BaSc2TiO6 (space group R32), at 10 GPa by rigid-ion Morse (force field) -> volume 12.4 Å³ per atom
anatase TiO₂, (100) in-plane biaxial strain of +1.6% by r2SCAN meta-GGA -> lattice constant c 9.743 Å, density 3.786 g/cm³, mean distance to the nearest neighbour 1.938 Å, shortest distance from O to its first shell of neighbours 1.924 Å, longest distance from O to its first shell of neighbours 2.034 Å, strain normal to the (100) plane -1.283 %; vs experiment: unstrained TiO2 (anatase, I41/amd): a = 3.78, c = 9.52 Å, density 3.9 g/cm³
ScGe₂SbSe₅ (space group P3m1, #156), (0001) in-plane biaxial strain of -0.75% by rev-vdW-DF2 -> hole mass (harmonic mean over directions) 0.835 m_e, energy relative to the unstrained cell 0.939 meV/atom, mean in-plane stress, positive in tension -0.792 GPa
NbWCo₄ (space group F4̄3m, #216), uniaxially strained by -1.5% along [001] by MACE-MPA-0 (machine-learned potential) -> energy relative to the unstrained cell 1.931 meV/atom, uniaxial stress, positive in tension -3.338 GPa
H₄NF (space group P6₃mc, #186), (0001) in-plane biaxial strain of -0.5% by PET-OMat-S (machine-learned potential) -> energy relative to the unstrained cell 0.053 meV/atom, mean in-plane stress, positive in tension -0.157 GPa
B2 NiAl (space group Pm-3m), +0.8% biaxial strain in the (110) plane by GGA-PBEsol -> volume 11.9 Å³ per atom; vs experiment: unstrained NiAl (Pm-3m): volume 11.96 Å³/atom (diffraction)
Be₅CoO₆ (space group Cm, #8) by HSEsol (remark: not the ground state) -> largest spin moment on one atom 2.381 μB
AgInBi₂ (space group Immm, #71) by GGA-PBE -> density of states within about 0.2 eV of the Fermi level 0.493 states/eV per atom, mean Fermi velocity 8.571 10⁵ m/s